Computed values

1. HfZrTi2O8 [Pmm2], neutral Zr(i), 24-atom host supercell, chemical potentials taken from the elemental phases: SevenNet-l3i5 (machine-learned potential) ΔEf 2.1 eV
2. 2H-GaAs: r²SCAN calculated minimum direct band gap 0.942 eV [observed: GaAs (zincblende, F-43m): band gap = 1.42 eV (300 K, spectroscopic ellipsometry)]